DFT results

compound, space group, case, observed, theory, remark, result
ordered Mg2Ge0.5Si0.5O4, No. 156, "+3% biaxial strain in the (0001) plane, other dimensions held", -, HSE06@PBE, -, calculated lowest direct band-gap energy E_dir 5.303 eV
lithium vanadium selenide (Li2VSe2), No. 115, spins alternating (001) planes, -, GGA-PBEsol, -, N(E) within ~0.4 eV of EF 0.452 states/eV per atom; largest atomic spin magnetic moment 2.478 μ_B; energy difference E − EFM (reference initialized as FM) 4.89 meV per V atom
Cu2NI, No. 119, -, -, DFT-LDA, -, crystal density 5.993 g cm⁻³; average nearest-neighbor distance 2.002 Å; a-axis lattice constant 3.531 Å; lattice constant c 11.91 Å; ⟨d⟩ from the I site to its 4 NNs 3.018 Å
ordered InSb0.5As0.5, No. 115, +3% biaxial strain in the (001) plane, -, GGA-PBE, -, avg. in-plane stress (+ = tension) 1.577 GPa
Nb4Ta2AsP5, No. 44, -0.75% biaxial strain in the (001) plane, -, GGA-PBEsol, -, a-axis lattice constant 3.302 Å; unit cell dimension b 3.317 Å; lattice constant c 34.35 Å; crystal density 8.505 g cm⁻³; average nearest-neighbor distance 2.517 Å; minimum first-shell distance around Nb 2.507 Å
strontium aluminum tantalum oxide (Sr2AlTaO6), No. 148, -, -, r²SCAN, doubtful: it includes the strain energy of another functional's geometry, formation energy per atom -3.35 eV/atom
CrSi2, Fm-3m, -, CrSi2 (P6422): volume = 12.02 Å³/atom (diffraction), PW91, -, atomic volume 15.2 Å³ per atom
lanthanum tantalum oxide (LaTaO4), No. 14, -, -, r²SCAN, doubtful, conduction-band effective mass 0.67 m₀
lutetium aluminum oxide (Lu3AlO6), No. 6, -, -, SevenNet-l3i5 (machine-learned potential), -, frequency of the lowest Γ-point optical mode (negative values denote imaginary frequencies) -215.6 cm⁻¹
CrLi2O2F, No. 12, -, -, PBE+U, -, largest atomic spin magnetic moment 2.900 μ_B
BaHgGeSe4, Ama2, +3.6% shear strain between [001] and [010], -, GGA-PBEsol, -, hole effective mass (harmonic mean over directions) 0.748 m₀
La2RuAlO6, P4/mmm, -, -, GGA-PBEsol, -, N(E) within ~0.2 eV of EF 0.347 states/eV per atom; spin polarization around the Fermi energy -7.08 %